Simulation summary

Zn2HfO4 (Cmmm) by DFT (r2SCAN) -> average high-frequency dielectric constant 4.205, zero-frequency electronic refractive index (directional average) 2.051
trigonal Ga₂TaTi₃N₂ (P3m1, #156) by DFT (r2SCAN) -> unit-cell parameter a 3.001 Å, c-axis length 13.44 Å, density 7.797 g/cm^3, mean nearest-neighbour (NN) spacing 2.260 Å
monoclinic GaHf₂N (Cm, #8) by hybrid DFT (HSE06) -> calculated bandgap 0.00 eV
hexagonal magnesium nitride (Mg₃N₂) (P6₃/mmc, #194) by DFT (r2SCAN) -> unit-cell parameter a 3.454 Å, c-axis length 12.06 Å, density 2.689 g/cm^3, mean nearest-neighbour (NN) spacing 2.064 Å, shortest N nearest-neighbour distance 1.994 Å, longest N–neighbour distance in the first coordination sphere 2.212 Å [experimental value: Mg3N2 (Ia-3): density = 2.712 g/cm³ (298 K)]
tetragonal VCdAg₂Te₄ (I-42m, #121) by DFT (r2SCAN) -> unit-cell parameter a 6.341 Å, c-axis length 12.69 Å, density 5.791 g/cm^3, mean nearest-neighbour (NN) spacing 2.669 Å, shortest V nearest-neighbour distance 2.589 Å, longest V–neighbour distance in the first coordination sphere 2.589 Å
orthorhombic AgRhWV (Pmmm, #47) by hybrid DFT (HSE06) -> atomic volume 14.6 A^3/atom
monoclinic Bi₄Te₄I₃Cl (Cm, #8) by r²SCAN+D3(BJ) -> atomic volume 37.6 A^3/atom
orthorhombic Ga₃BNAs₃ (Pmm2, #25) by PET-OMat-S (machine-learned potential) -> bulk modulus 89 GPa
orthorhombic Ni₅Mn (Cmmm, #65) by DFT-PBEsol -> magnetization M 0.99 μB per atom
monoclinic Zn₂Si₂P₂SbAs (C2, #5) by DFT (r2SCAN) -> formation energy from the elements -0.23 eV per atom
orthorhombic Mo₃TaTi₂ (Cmmm, #65), [100] axis strained uniaxially by -1% by PET-OMAD-S (machine-learned potential) -> atomic volume 15.6 A^3/atom
ε-iron by DFT (LDA) -> DOS near E_F (about ±0.2 eV) 1.131 states/eV per atom, mean magnitude of the group velocity on the Fermi surface 3.958 10⁵ m/s
tetragonal InHg₂Y₃ (P4/mmm, #123) by PET-OMat-S (machine-learned potential) -> atomic volume 26.1 A^3/atom
Ca2O5I (C2) by r²SCAN+D3(BJ)-ATM -> DOS near E_F (about ±0.2 eV) 0.365 states/eV per atom
cubic V₃Hf (Fm-3m, #225) by DFT (r2SCAN) -> formation energy from the elements 0.20 eV per atom
orthorhombic Au₃Ru (Cmmm, #65), fixed RuRh₃ cell by BEEF-vdW -> lowest optical phonon frequency at Γ (imaginary shown as negative) 88.28 cm-1
Al4P2BiSb (P-4m2) by HISS (remark: doubtful) -> hole conductivity effective mass (directional harmonic mean) 0.239 m₀
CdCo3O4 (R-3m) by PET-OMat-S (machine-learned potential) (remark: not the ground state) -> Voigt–Reuss–Hill shear modulus 57.92 GPa, Young's modulus (Voigt–Reuss–Hill average) 153.8 GPa, C11 227.9 GPa, C12 112.6 GPa, C13 108.2 GPa, C33 225.8 GPa
tetragonal GaInMg₅ (P4/mmm, #123) by DFT (r2SCAN) (remark: doubtful: the k-mesh, or the interpolation on it, may be too coarse) -> DOS near E_F (about ±0.2 eV) 0.292 states/eV per atom
hcp hafnium (P6₃/mmc, #194) by DFT-PBEsol -> resistivity ρ at 300 K 29.6 μΩ-cm [experimental value: resistivity = 35 μΩ cm (293 K)]
hexagonal Zn₃CuY₃Si₂ (P-62m, #189) by SCAN+rVV10 -> DOS near E_F (about ±0.2 eV) 0.252 states/eV per atom
AlCu₂Mn Heusler alloy (Fm-3m, #225) by DFT (LDA) -> atomic volume 12.0 A^3/atom [experimental value: volume = 13.17 Å³/atom (diffraction)]
tetragonal In₄PdNi (P4/mmm, #123) by r²SCAN+rVV10 -> atomic volume 20.4 A^3/atom
Fe2Co (P-3m1) by DFT (r2SCAN) -> DOS near E_F (about ±0.2 eV) 0.340 states/eV per atom, near-E_F spin polarization -24.85 %, highest spin moment of any atom 2.949 μB